B2NP (#156), +1% uniaxial strain along [0001]
functional: PET-OMat-S (machine-learned potential)
remark: without LO-TO splitting
ω_max(Γ): 920 cm⁻¹

Hg2Mg2S3Se (#156)
functional: PBEsol
remark: without LO-TO splitting
ω_max(Γ): 343 cm⁻¹

Ga2Al2GeO8 (#12)
functional: MACE-MPA-0+D3(BJ) (machine-learned potential)
remark: without LO-TO splitting
ω_max(Γ): 784 cm⁻¹

CdZn5Te6 (#21)
functional: LDA
remark: without LO-TO splitting
ω_max(Γ): 205 cm⁻¹

Si3C5 (P-43m)
functional: WC
remark: without LO-TO splitting
ω_max(Γ): 892 cm⁻¹

Sn2Al5 (#139)
functional: SevenNet-l3i5 (machine-learned potential)
remark: without LO-TO splitting
ω_max(Γ): 259 cm⁻¹

Ga2AlAs3 (#156), +3% biaxial strain in the (0001) plane, other dimensions held
functional: GFN1-xTB (tight binding)
remark: without LO-TO splitting
ω_max(Γ): 309 cm⁻¹

RbKCl2 (#123), -0.8% uniaxial strain along [001]
functional: PBE
remark: without LO-TO splitting
ω_max(Γ): 173 cm⁻¹

NaLiSiH6 (#216), -0.5% uniaxial strain along [111]
functional: PBEsol+D3(BJ)
remark: without LO-TO splitting
ω_max(Γ): 1981 cm⁻¹

zirconium diselenide, nanosheet
functional: LDA
remark: without LO-TO splitting
ω_max(Γ): 259 cm⁻¹

TaNbC2 (P-6), on the lattice of TaNbN2
functional: PBEsol
remark: without LO-TO splitting
ω_max(Γ): 842 cm⁻¹

B3 zinc oxide, +3.6% shear strain between [001] and [110]
functional: MACE-MPA-0 (machine-learned potential)
remark: without LO-TO splitting
ω_max(Γ): 357 cm⁻¹
expt.: ZnO (P63mc): highest zone-centre phonon = 552 cm⁻¹ (the silent B1 mode, at 10 K, by inelastic neutron scattering, on a single crystal)